When monoclinic titanium tantalum carbide (TiTaC2) (space group P2/m) is calculated with GGA-PBE, the unit-cell parameter a is 5.394 Å, the b is 3.122 Å, the cell length c is 7.637 Å, the ρ is 9.796 g cm⁻³, the mean NN distance is 2.180 Å and the β (conventional cell) is 90.03 °.
We ran r²SCAN on M'-LuTaO4 (uniaxially strained by +1% along [010]) and found that its cell volume per atom is 12 A^3/atom. In experiments on unstrained LuTaO4 (P2/c), the volume is 11.92 Å³/atom (diffraction).